Within PET-OMat-S (machine-learned potential), rhombohedral ScGaZnO4 [R3m] is found to have a volume of 11.7 Å³/atom.
tetragonal BaMnSb2 [I4/mmm] (-1.2% (100) biaxial strain) was studied in PBEsol, where its volume equals 28.3 Å³/atom. In the lab, unstrained BaMnSb2 (I4/mmm) shows a volume of 31.22 Å³/atom (diffraction).
rutile GeO2 [P42/mnm] (-2% uniaxial strain along [100]) was studied in PBEsol+D3(BJ), where its volume equals 9.3 Å³/atom. Experiment gives unstrained GeO2 (P42/mnm) a volume of 9.20 Å³/atom (diffraction).
orthorhombic lead zirconate (PbZrO3) [Amm2] (strained +2.25% in shear between [001] and [010]) was studied in HSE06@PBE, where its calculated smallest direct gap equals 3.946 eV.
tetragonal RbTlO [P4/nmm] was studied in SevenNet-l3i5+D3(BJ) (machine-learned potential), where its formation energy equals -0.86 eV/atom.
cubic Rb2LiMoF6 [Fm-3m] was studied in RPBE, where its calculated band gap equals 2.20 eV.
Within PBEsol, hexagonal HfCo6Ge6 [P6/mmm] (uniaxial strain ∥ [11-20]: +2%, transverse dimensions constant) is found to have a calculated band gap of 0.00 eV.
Within HSE06@PBE, rhombohedral InGaSSe [R3m] (uniaxial strain ∥ [11-20]: +3%, transverse dimensions constant) is found to have a calculated band gap of 1.23 eV.